DFT results

Task: estimate the r²SCAN result for HInO2 (space group Pmn21).
Answer: calculated bandgap energy 2.66 eV
As measured, HInO2 (Pmn21) has an optical gap of 3.7 eV (at an unstated temperature, by diffuse reflectance, on a powder).

Task: estimate the r²SCAN result for Mo$_{3}$Ta$_{2}$(010) (space group Fmmm) (4.6 Å thin film).
Answer: calculated bandgap energy 0.00 eV

Q: What does PBEsol give for HfCd (space group P4/nmm)?
A: The calculated bandgap energy is 0.00 eV.

Q: What does PBEsol give for V$_{2}$MgO$_{6}$ (space group C2/m)?
A: The calculated bandgap energy is 2.51 eV.

Q: What does r2SCAN+D3(BJ) give for an atomically thin sheet of InSbSeTe$_{2}$ (space group R3m) (1-layer)?
A: The calculated bandgap energy is 0.75 eV.

Q: What does r²SCAN give for Pb$_{2}$Cd$_{3}$MgO$_{8}$ (space group R-3m)?
A: The calculated bandgap energy is 0.00 eV.

Q: What does PBEsol give for NiCo$_{2}$Fe(110) (space group P4/mmm) (3.5 Å thin film)?
A: The calculated bandgap energy is 0.00 eV.

Q: What does PW91 give for ceria (CeO2) (space group Fm-3m)?
A: The calculated bandgap energy is 2.01 eV.
When CeO2 (Fm-3m) is measured, the band gap is 3.2 eV (approximate value).